DFT results

PBEsol run on KInTe2 [#140] finished: average volume per atom = 33.0 A^3/atom [observed: volume = 33.78 Å³/atom (296 K, diffraction)]
GFN1-xTB (tight binding) run on ordered In0.5Ga0.5N [#156] finished: average volume per atom = 15.0 A^3/atom
PBEsol run on orthorhombic PtGe finished: average volume per atom = 16.2 A^3/atom [observed: volume = 16.08 Å³/atom (diffraction)]
PW91 run on Na4HF3 [Pm-3m] finished: average volume per atom = 13.0 A^3/atom
MACE-MPA-0 (machine-learned potential) run on Co2PdNi [#166] finished: average volume per atom = 12.3 A^3/atom
PBEsol run on GaCl2 [Pnna] finished: average volume per atom = 26.5 A^3/atom [observed: volume = 27.92 Å³/atom (diffraction)]
PBEsol run on η-AuSn4 [#68] finished: average volume per atom = 24.9 A^3/atom [observed: AuSn4 (Aea2): volume = 24.84 Å³/atom (diffraction)]
EAM (force field) run on Fe2Co2Ni3Pt [#107] finished: average volume per atom = 11.4 A^3/atom
PBEsol run on Al2InAs3 [Cmc21] finished: average volume per atom = 24.5 A^3/atom
PBEsol run on Mg2CdZn2S5 [R3m] finished: average volume per atom = 21.6 A^3/atom
PBE+D3(BJ) run on BiSbSe2Te [#10] finished: average volume per atom = 29.0 A^3/atom
LDA run on Al5BP6 [#157] finished: average volume per atom = 18.4 A^3/atom
PET-MAD-S 1.6 (machine-learned potential) run on ordered HgS0.2Se0.8 [#160] finished: average volume per atom = 29.1 A^3/atom
PET-OMAD-S+D3(BJ) (machine-learned potential) run on GeS2 [#154] finished: average volume per atom = 21.2 A^3/atom [observed: GeS2 (I-42d): volume = 22.88 Å³/atom (diffraction)]
SevenNet-0 (machine-learned potential) run on LaAu2Si2 [I4/mmm] finished: average volume per atom = 19.9 A^3/atom [observed: volume = 19.15 Å³/atom (diffraction)]
MACE-MPA-0 (machine-learned potential) run on ordered Hf0.5Ti0.5Si3O8 [#5] finished: average volume per atom = 17.0 A^3/atom
EAM (force field) run on CoPd2Ni2 [#107] finished: average volume per atom = 12.7 A^3/atom
PBE+D3(BJ) run on SnZnSe2 [#160] finished: average volume per atom = 26.7 A^3/atom
MACE-MPA-0 (machine-learned potential) run on B2 TiCo finished: average volume per atom = 13.3 A^3/atom
PBE run on zincblende BP finished: average volume per atom = 11.7 A^3/atom [observed: volume = 11.68 Å³/atom (diffraction)]
PBEsol run on Ag5Cl3Br2 [Immm] finished: average volume per atom = 21.2 A^3/atom
rev-vdW-DF2 run on YbGePI [#160] finished: average volume per atom = 26.6 A^3/atom
PBE run on CdZnSeTe [R3m] finished: average volume per atom = 29.6 A^3/atom
PBEsol run on ordered Sn0.5Ge0.5O2 [#11] finished: average volume per atom = 12.2 A^3/atom
PBE run on WMoGe2Si2 [C2/m] finished: average volume per atom = 14.5 A^3/atom
SevenNet-l3i5 (machine-learned potential) run on B3AlN4 [#156] finished: average volume per atom = 7.1 A^3/atom
MACE-MPA-0 (machine-learned potential) run on ScIn2AlN4 [Pmmm] finished: average volume per atom = 11.6 A^3/atom
CHGNet 0.3.0+D3(BJ) (machine-learned potential) run on greenockite (CdS) finished: average volume per atom = 25.3 A^3/atom [observed: volume = 25.12 Å³/atom (diffraction)]
PBE run on Ba6N2BiSb [#187] finished: average volume per atom = 34.3 A^3/atom
PBEsol run on full-Heusler TiCo2Sn finished: average volume per atom = 13.5 A^3/atom [observed: volume = 14.02 Å³/atom (diffraction)]
PET-OMAD-S+D3(BJ) (machine-learned potential) run on Sb2S3 [#62] finished: average volume per atom = 21.8 A^3/atom [observed: volume = 24.37 Å³/atom (diffraction)]
SevenNet-l3i5 (machine-learned potential) run on CaMnO3 [Pnma] (remark: not the ground state) finished: average volume per atom = 10.9 A^3/atom